Task: estimate the PBE result for TiAu$_3$Al$_8$ (C222).
Answer: atomic volume 18.2 A^3/atom

Q: What does PBE give for TaN (I41md) (-1% biaxial strain in the (110) plane)?
A: The atomic volume is 10.8 A^3/atom.
As measured, unstrained TaN (P6/mmm) has a volume of 11.31 Å³/atom (diffraction).